[PET-OMAD-S (machine-learned potential)] Pt6SiGe3 in C2/m, +1.6% uniaxial strain along [100]: lowest optical phonon at the zone centre (negative if imaginary) = 53.98 cm⁻¹
[LDA] rhombohedral Ba₄N₂BrI in #166: formation energy = -1.46 eV/atom
[GGA-PBEsol] FrAuS in Cmcm: electron effective mass = 0.24 m_e
[r²SCAN] tetragonal SrIn₄ in #139, on the lattice of KIn4: calculated band gap = 0.00 eV
[r2SCAN+SOC] orthorhombic K₂AgSb in #63, -1.5% uniaxial strain along [100]: volume = 33.8 Å³/atom [measured: unstrained K2AgSb (C2221): volume 33.97 Å³/atom (diffraction)]
[r2SCAN+SOC] hexagonal HfTa₂Zr₃N₆ in #187, on the lattice of HfTa2Nb3N6: density of states within about 0.4 eV of the Fermi level = 0.340 states/eV per atom
[GGA-PBEsol] InAl4As4Bi in R3m (remark: doubtful): lattice thermal conductivity along the c axis at 300 K = 6.291 W/(m K)
[GGA-PBEsol] trigonal Mg₂CdHgTe₄ in #156, -2% biaxial strain in the (0001) plane (remark: without LO-TO splitting): highest zone-center phonon = 273 cm-1
[r2SCAN+SOC] rhombohedral Cd₅Sn₃Se₈ in #166 (remark: doubtful: it includes the strain energy of another functional's geometry): formation energy = -0.55 eV/atom
[r²SCAN] NbWIr2 in Pmmm: electron-phonon coupling constant λ = 0.565, electrons' mean free path at 300 K = 7.826 nm
[MVS] eta-AuSn₄ in #68, +3% uniaxial strain along [100]: density of states within about 0.2 eV of the Fermi level = 0.398 states/eV per atom
[HSE06] tetragonal LaScCu₂O₂Te₂ in #99: calculated smallest direct gap = 1.822 eV